Within DFT-PBEsol, LiO3Cl (space group P21/m) is found to have a volume of 13 Å³/atom.
Within GW (G0W0@PBE), zinc-blende InP (uniaxial strain ∥ [111]: -2%) is found to have a calculated smallest direct gap of 1.216 eV. In the lab, unstrained InP (zincblende, F-43m) shows a band gap of 1.42 eV (0 K).
Within DFT-r2SCAN, tetrataenite (FeNi) (+1% biaxial strain parallel to (001)) is found to have a net moment of 1.8 μB/atom. As measured, unstrained Fe0.5Ni0.5 (alloy, Fm-3m) has a saturation moment per atom of 1.65 μB (magnetisation).
Within DFT (LDA), wurtzite ZnS (space group #186) is found to have an elastic constant C33 of 163.3 GPa, an elastic constant C44 of 30.20 GPa, a Poisson's ratio (Hill average) of 0.317, a longitudinal speed of sound in a polycrystal of 5.576 km/s, a transverse speed of sound in a polycrystal of 2.887 km/s and an elastic Debye temperature of 363.5 K. In experiments on ZnS (P63mc), the C33 is 140 GPa (single crystal, ultrasonic), the C44 is 28.6 GPa and the Poisson's ratio is 0.31 (single crystal). In experiments on ZnS (F-43m), the transverse speed of sound is 2.78 km/s (from the shear modulus and density). In experiments on ZnS (phase not stated), the longitudinal speed of sound is 5.51 km/s. In experiments on ZnS (zincblende, F-43m), the Debye temperature is 339 K (calorimetric, low-temperature limit).